First-principles data

PBEsol predicts that cubic ZnRh₂Nb (Fm-3m) has an atomic volume of 14 Å³ per atom. LDA gives YScGaN3 (P3m1) (+1.5% uniaxial strain along [1-100]) an atomic volume of 11 Å³ per atom. PET-MAD-S 1.6 (machine-learned potential) predicts that tetragonal Mg₄PbSeTe₄ (I4/mmm) (at 4 gigapascals) has an atomic volume of 25 Å³ per atom. r2SCAN gives trigonal Ag₂Pt₃ (P-3m1) an atomic volume of 16 Å³ per atom. TPSS predicts that FeSi-type MnSi has an atomic volume of 11 Å³ per atom. Experimentally, it has a volume of 11.82 Å³/atom (diffraction). PBEsol gives Hf2CAs (P63/mmc) an atomic volume of 15 Å³ per atom. PBEsol gives tetragonal InZnRh₂ (P4/mmm) an atomic volume of 15 Å³ per atom. PBEsol gives In2AlPSb2 (P3m1) an atomic volume of 30 Å³ per atom. r2SCAN gives In7As6Sb (R3m) an atomic volume of 29 Å³ per atom. r2SCAN predicts that tetragonal BiSr₂Br₂ (I4/mmm) has an atomic volume of 37 Å³ per atom. PBEsol gives TaZrC2 (Pmmn) an atomic volume of 12 Å³ per atom. r2SCAN predicts that rhombohedral AlTi₂C (R3m) has an atomic volume of 14 Å³ per atom. PET-OMAD-S (machine-learned potential) gives hexagonal MoMgN₂ (P6₃/mmc) (+1% [0001] uniaxial strain) an atomic volume of 10 Å³ per atom. Experimentally, unstrained MoMgN2 (P63/mmc) has a volume of 9.68 Å³/atom (298 K, diffraction). PET-OMat-S (machine-learned potential) gives wurtzite GaN (P6₃mc) ((10-10) in-plane biaxial strain of +2%) an atomic volume of 12 Å³ per atom. Experiment gives unstrained GaN (P63mc) a volume of 11.52 Å³/atom (diffraction). r2SCAN gives orthorhombic GaIn₃SbAs₃ (Amm2) an atomic volume of 29 Å³ per atom. r2SCAN gives tetragonal ZnCuPtTi (I-4m2) an atomic volume of 14 Å³ per atom. PBEsol gives tetragonal Zn₃HgS₄ (P-4m2) an atomic volume of 21 Å³ per atom. r2SCAN predicts that tetragonal W₂CaBaO₈ (I-4m2) has an atomic volume of 17 Å³ per atom. rVV10 gives rhombohedral In₄Se₃S (R3m) (+0.5% [11-20] uniaxial strain) an atomic volume of 30 Å³ per atom. r2SCAN gives Cu2CdGeS2Te2 (Fmm2) an atomic volume of 24 Å³ per atom. PET-OMAD-S (machine-learned potential) gives orthorhombic WTa (Cmme) an atomic volume of 17 Å³ per atom. HSE06 gives In2AlP2As (Cm) (at 1.5 GPa) an atomic volume of 24 Å³ per atom. PBEsol gives monoclinic Y₂Si₃N₆ (C2/m) an atomic volume of 12 Å³ per atom. PBEsol gives Mg2CdZnSe2S2 (C2) an atomic volume of 24 Å³ per atom. r2SCAN predicts that YLuV2Se8 (I-4) (+0.75% biaxial strain in the (001) plane) has an atomic volume of 25 Å³ per atom. r2SCAN gives tetragonal Ni₂IrCo₅Si₄ (I-42m) an atomic volume of 12 Å³ per atom. PET-OMAD-S (machine-learned potential) gives AlTaO4 (I41md) an atomic volume of 10 Å³ per atom. When AlTaO4 (C2/m) is measured, the volume is 11.73 Å³/atom (diffraction). HSE06 predicts that monoclinic Sn₂SrSbAs (C2/m) has an atomic volume of 30 Å³ per atom. PET-MAD-S 1.6+D3(BJ) (machine-learned potential) gives triclinic CsSiSe₃ (P-1) an atomic volume of 32 Å³ per atom. PBEsol gives monoclinic SnZn₂Mg₂SiO₈ (C2/m) an atomic volume of 11 Å³ per atom. r2SCAN predicts that monoclinic AlInSc₂N₄ (P2/m) has an atomic volume of 11 Å³ per atom. r2SCAN gives cubic W (Im-3m) an atomic volume of 16 Å³ per atom. Measurements on it find a volume of 15.85 Å³/atom (298 K, diffraction).